DFT results

| Compound | Space group | System | Functional | Remark | Result | experimental value |
|---|---|---|---|---|---|---|
| MoNbS8W2 | #25 | - | r2SCAN+D3(BJ) | - | N(E) within ~0.4 eV of EF 0.213 states/eV per atom | - |
| β′-AuZn | - | - | PBE | - | N(E) within ~0.4 eV of EF 0.249 states/eV per atom | - |
| GeSiTi2 | #11 | Hf dopant on a Ti site (HfTi) (site 1 of 4), 1 of 16 replaced | PBEsol | - | N(E) within ~0.4 eV of EF 0.445 states/eV per atom | - |
| Mo2Si8TaW | #47 | - | r2SCAN+rVV10 | - | N(E) within ~0.4 eV of EF 0.200 states/eV per atom | - |
| Hf | #191 | - | r²SCAN | - | N(E) within ~0.4 eV of EF 0.770 states/eV per atom | - |
| O2V(R) | - | Cr dopant on a vanadium site (Cr_V), 1 of 8 replaced | PBE | doubtful | N(E) within ~0.4 eV of EF 0.506 states/eV per atom; DOS spin polarization near EF 84.50 %; net spin magnetisation per cell 8.995 μB; largest on-site spin moment 2.485 μB | - |
| CoSe | #164 | Sb dopant on a Co site (SbCo), 1 of 18 replaced | PBEsol | - | N(E) within ~0.4 eV of EF 0.917 states/eV per atom; DOS spin polarization near EF -2.58 %; largest on-site spin moment 0.803 μB | - |
| C4CrTi4V | #12 | - | r²SCAN | - | N(E) within ~0.4 eV of EF 0.517 states/eV per atom | - |
| BFe2 | #140 | - | PBE | - | N(E) within ~0.4 eV of EF 0.788 states/eV per atom; DOS spin polarization near EF -17.13 %; largest on-site spin moment 1.943 μB | ordered moment = 1.9 μB (tetragonal CuAl2-type, for Fe) |
| CoNi2Si6 | #164 | Fe dopant on a Ni site (FeNi), 12.5% Fe doping | PBEsol | - | N(E) within ~0.4 eV of EF 0.187 states/eV per atom | - |
| MgCu3S2Se2 | P3m1 | - | PBEsol | - | N(E) within ~0.4 eV of EF 0.582 states/eV per atom | - |
| MoReSe8W2 | #25 | Cl dopant on a Se site (ClSe) (site 1 of 4), 1 of 16 replaced | GFN1-xTB (tight binding) | doubtful: it relaxed to a cell whose proportions differ from the given one's by over 8% | N(E) within ~0.4 eV of EF 0.334 states/eV per atom | - |
| Hf3N4Sc | #221 | - | WC | doubtful | N(E) within ~0.4 eV of EF 0.267 states/eV per atom | - |
| fcc Ir | Fm-3m | - | SCAN | - | N(E) within ~0.4 eV of EF 0.785 states/eV per atom | - |
| FeGeNi2 | #123 | - | PBEsol | not the ground state | N(E) within ~0.4 eV of EF 0.848 states/eV per atom; DOS spin polarization near EF -51.86 %; largest on-site spin moment 2.052 μB | - |
| AsGaInSb | #156 | - | LDA | - | N(E) within ~0.4 eV of EF 0.143 states/eV per atom | - |
| CrN6Ti4W | #12 | - | PBE | - | N(E) within ~0.4 eV of EF 0.472 states/eV per atom; DOS spin polarization near EF 1.35 %; largest on-site spin moment 2.132 μB | - |
| Ta3Al5 | Pmmm | - | r²SCAN | - | N(E) within ~0.4 eV of EF 0.441 states/eV per atom | - |
| Si2CGe | P3m1 | Ga substituting for Si (next to 1 Ge and 3 Si), 25% Ga | PBE+D3 | - | N(E) within ~0.4 eV of EF 0.179 states/eV per atom | - |
| fluorite-type Al2Cu | Fm-3m | Co substituting for Cu, 12.5% Co | PBEsol | - | N(E) within ~0.4 eV of EF 0.351 states/eV per atom | - |
| B4Fe | #58 | - | PBEsol | doubtful | N(E) within ~0.4 eV of EF 0.314 states/eV per atom | - |
| CSn7 | #215 | - | LDA | - | N(E) within ~0.4 eV of EF 0.342 states/eV per atom | - |
| CsBaSb4 | Pm | neutral Cs-on-Ba antisite, 36-atom cell | PBE | - | N(E) within ~0.4 eV of EF 0.396 states/eV per atom | - |
| cubic perovskite BaMoO3 | Pm-3m | - | LDA | - | N(E) within ~0.4 eV of EF 0.407 states/eV per atom | - |
| MgMn | #221 | - | PBEsol | - | N(E) within ~0.4 eV of EF 0.940 states/eV per atom; largest on-site spin moment 3.408 μB | - |
| Bi3Se4 | - | Cl dopant on a Se site (ClSe) (3-fold site) in a sheet, 1 of 16 replaced | PBE | - | N(E) within ~0.4 eV of EF 0.371 states/eV per atom | - |
| ThAu | Cmcm | - | r2SCAN+SOC | - | N(E) within ~0.4 eV of EF 0.938 states/eV per atom | - |
| AsB2N | #6 | neutral As vacancy (VAs) (site 1 of 3), simulation box of 24 atoms | LDA | - | N(E) within ~0.4 eV of EF 0.209 states/eV per atom | - |
| Ba2MnFeO6 | P4/mmm | - | PBE | - | N(E) within ~0.4 eV of EF 0.318 states/eV per atom; DOS spin polarization near EF 41.30 %; largest on-site spin moment 2.784 μB | - |
| CoNiPd | #156 | - | LDA | - | N(E) within ~0.4 eV of EF 1.194 states/eV per atom; DOS spin polarization near EF -65.00 %; largest on-site spin moment 1.841 μB | - |
| face-centered cubic Li | - | - | PBE+D3(BJ) | - | N(E) within ~0.4 eV of EF 0.478 states/eV per atom | - |
| F6LiPt | #148 | Sb dopant on a Pt site (SbPt), 1 of 4 replaced | revTPSS | doubtful | N(E) within ~0.4 eV of EF 0.471 states/eV per atom | - |